Computed values

Formula  Space group  Case  Theory  Volume per atom [A^3/atom]  lab value
In2 Sn5 V3  P4/mbm, #127  -  r2SCAN  21.9  -
Co1 Ni4 Zr1  P63mc, #186  -  r2SCAN  12.4  -
ordered GaAs0.8P0.2  C2221, #20  -  r²SCAN+rVV10  22.0  -
Ni1 O6 W2  Fm-3m, #225  -  r²SCAN+U  12.5  -
Cu2MgSnS4  I-4  -  r²SCAN+rVV10  20.4  -
Ge1 Mn2 Mo1  Fm-3m, #225  spin polarization neglected  r2SCAN  12.3  -
Ir1 Mn1 Ni1 Sn1 V4  Pmmm, #47  -  r2SCAN  14.1  -
platinum sesquioxide (Pt2O3)  Ama2, #40  -  r2SCAN  12.9  -
Cr2 Pd2 Pt1  I4/mmm, #139  -  r2SCAN  14.5  -
Au2 O5 Pt1  P21/m, #11  -  r2SCAN  13.5  -
vanadium dioxide (VO2)  Pbcn, #60  -  r²SCAN+U  9.8  VO2 (P21/c): volume 9.79 Å³/atom (diffraction)
Co1 In1 O5 Te1  P1, #1  -  r²SCAN+U+rVV10  12.3  -
Be3In2O4  I-42m  -  r2SCAN  12.6  -
B1 Y6  Cmcm, #63  -  r2SCAN  28.7  -
NiAs-type beryllium selenide  -  -  r2SCAN  14.8  -
Ge1 Mn1 O6 Te1  P321, #150  -  r²SCAN+U+rVV10  10.8  -
Bi1 Sc1 Se3  R3m, #160  -  r²SCAN+rVV10  26.4  -
monoclinic bismuth chromite  -  -  r²SCAN+U  11.9  volume 11.78 Å³/atom (7 K, diffraction)
Co1 P4 Sr5  Pnma, #62  -  r2SCAN  26.6  -
Bi2 Ni4 S1  P63/mmc, #194  -  r²SCAN+rVV10  15.7  -
In2WO5  P21/c  -  r2SCAN  13.4  -
Zr2PtSb4  P21/m  -  r²SCAN+rVV10  23.5  -
CuGe2Sb2  P4/mmm  -  r²SCAN+rVV10  21.6  -
O6 S1 Sr2 Zn1  Pca21, #29  -  r2SCAN  14.5  -